Calculated properties

Crystal  Space group  Case  expt.  Functional  Volume [Å³ per atom]
Mg4Ag3In  P4/mmm, No. 123  -  -  DFT-r2SCAN  19.0
ordered Mg0.25Cd0.75S  P-43m, No. 215  -  -  DFT-r2SCAN  24.7
MoSTe  Cm, No. 8  -  -  HSE06+D3(BJ)  20.1
Mg2GaSi  C2, No. 5  -  -  DFT-HSE06  19.4
CuTlO2  R-3m  -  -  DFT-HSE06  15.1
BiSbAs2  R3m, No. 160  -0.5% uniaxial strain along [1-100]  -  DFT (LDA)  26.6
ordered Mg0.25Zn0.75O  P-43m, No. 215  -  -  DFT-PBEsol  11.8
TaAgZnIn  P4mm, No. 99  -  -  DFT-PBEsol  17.0
SnPtS2Se2  C2/m, No. 12  -0.8% uniaxial strain along [001]  -  rVV10  23.8
VHf2WC4  Pmmm, No. 47  -  -  DFT-r2SCAN  11.0
ZrAuLi  I4mm, No. 107  -  -  DFT (LDA)  16.8
Zr4NiCu  I422, No. 97  -  -  MS-PBEl  18.5
Ti3Cu  Immm, No. 71  -  Ti3Cu (P4/mmm): volume 15.53 Å³/atom (diffraction)  DFT-r2SCAN  15.6
PbGe4S2Se3  R3m, No. 160  -  -  DFT-r2SCAN  23.7
Hf2TaC3  I4/mmm, No. 139  -  -  DFT-r2SCAN  12.0
Hf3Ge3N8  R-3m, No. 166  -  -  DFT-r2SCAN  11.7
Ti2S  P63/mmc  -  Ti2S (Pnnm): volume 14.72 Å³/atom (diffraction)  DFT-r2SCAN  16.1
tetragonal AgInSe2  -  -  volume 27.00 Å³/atom (diffraction)  DFT-HSE06  28.3
Nb6RuSn  Pm-3, No. 200  -  -  HSEsol  17.2
NiCu2Zn3  P4/mmm, No. 123  -  -  optB88-vdW  12.7
PtSeS  P3m1, No. 156  -  -  rVV10  20.3
RbScF2Br2  P4/mmm, No. 123  -  -  PET-MAD-S 1.6 (machine-learned potential)  25.3
YSc2GaN  P4/mmm  -  -  DFT-PBEsol  17.8
Cd3SeTe2  P3m1, No. 156  -  -  PET-OMat-S (machine-learned potential)  34.1
CaGaPO  P3m1, No. 156  -  -  PBEsol+D3  17.6
Ti4Al3  P6/mmm  -  -  rMS-RPBEl  16.5
Zn4P2IBr  I-4, No. 82  -  -  DFT-PBEsol  24.0
Sn5Ge4Si3  P3m1  -  -  SCAN+rVV10  26.4
Be2SnSiAs4  I-4  -0.8% biaxial strain in the (110) plane  -  DFT-PBEsol  20.0
Cs3Bi3Te2SSe3  Cm, No. 8  -  -  DFT-PBEsol  34.7
ordered Cd0.5Hg0.5Te  P3m1, No. 156  -  -  Stillinger-Weber (force field)  33.8
Co3NiSi8  Pm-3m, No. 221  -  -  GFN1-xTB (tight binding)  13.9